LDA run on argyrodite (Ag8GeS6) (remark: it relaxed far from the starting structure) finished: heat of formation = -0.13 eV per atom; vs observed: formation enthalpy -310 kJ/mol (298 K, EMF)
MACE-MPA-0 (a learned potential that was trained on PBE), at its own relaxed structure and not DFT's run on C15 ZrMo2 in Fd-3m finished: heat of formation = -0.14 eV per atom; vs observed: formation enthalpy -17.4 kJ/mol, or -0.06011 eV/atom (powder, high-temperature direct synthesis calorimetry)
r²SCAN+rVV10 run on gadolinium orthovanadate in I4_1/amd finished: atomization energy per atom = 6.73 eV per atom
r²SCAN+rVV10 run on antifluorite dirubidium oxide finished: atomization energy per atom = 2.63 eV per atom; vs observed: cohesive energy 2.58 eV per atom (heats of formation)
RPBE run on Ti5Ge3 in P6_3/mcm finished: total magnetic moment per atom = 0.00 μB per atom
G0W0@PBE run on rock-salt LiCl in Fm-3m, on the r2SCAN structure finished: calculated lowest direct bandgap = 9.11 eV; vs observed: band gap 9.4 eV
LDA run on HoRh2 in Fd-3m finished: heat of formation = -0.77 eV per atom
BEEF-vdW run on sodium bromate in P2_13 finished: V/N = 16.2 Å3/atom; vs observed: volume 15.09 Å³/atom (diffraction)
PBE+D3 run on hexagonal ReB2 in P63/mmc finished: V/N = 9.0 Å3/atom; vs observed: volume 9.08 Å³/atom (diffraction)
r²SCAN+rVV10, corrected for spin-orbit coupling run on matlockite-type lead bromofluoride finished: heat of formation = -1.76 eV per atom
revTPSS run on CsCl-type HfRh finished: lattice parameter along the a axis = 3.232 Å; vs observed: a = 3.227 Å (CsCl type, X-ray diffraction)
r²SCAN+rVV10 run on orthorhombic antimony(III) sulfide finished: bulk modulus K = 29 GPa; vs observed: bulk modulus 26.9 GPa (pressure-volume equation of state)
LDA run on orthorhombic lanthanum scandium oxide in Pnma finished: calculated lowest direct bandgap = 3.90 eV; vs observed: band gap 6.0 eV (onset of optical conductivity)
LDA run on LuCoC2 in Amm2 finished: lattice parameter along the a axis = 3.355 Å, unit cell dimension b = 4.412 Å, lattice parameter c = 5.807 Å; vs observed: a = 3.423, b = 4.489, c = 5.992 Å (orthorhombic CeNiC2-type, 298 K, Amm2 setting, single crystal XRD, on the paper's own axes)
r²SCANh run on TlAsSe2 in P2_1/c finished: calculated E_gap = 1.75 eV
r²SCAN0 run on Heusler Ru2HfSn in Fm-3m finished: V/N = 16.1 Å3/atom